First-principles data

| Crystal | Space group | measured | Theory | Result |
|---|---|---|---|---|
| LiLuO2 | Cm | - | r²SCAN | volume per atom 11.8 Å³ per atom |
| tetragonal Al$_{2}$BeRh$_{4}$Zn | I4/mmm | - | r²SCAN | volume per atom 12.6 Å³ per atom |
| Ba2LaRuO6 | P21 | Ba2LaRuO6 (P-1): volume = 15.59 Å³/atom (diffraction) | r²SCAN | volume per atom 16.0 Å³ per atom |
| tetragonal Cl$_{4}$K$_{2}$Pd | P4/mmm | - | derived from G₀W₀@HSE06 | G0W0 correction to the HSE06 band gap 1.61 eV |
| trigonal CoMnS$_{2}$ | P3m1 | - | r2SCAN+rVV10 | density ρ 3.82 g/cm3; decomposition energy (negative if stable) 35 meV per atom; cohesive energy 4.41 eV per atom |
| tetragonal Ru$_{2}$Si$_{2}$Sr | I4/mmm | - | GGA-PBE | volume per atom 18.5 Å³ per atom |
| tetragonal EuGe | P4/mmm | - | GGA-PBE | formation energy per atom -0.60 eV per atom |
| trigonal F$_{6}$HfMg | P312 | - | r2SCAN0 | formation energy per atom -3.96 eV per atom |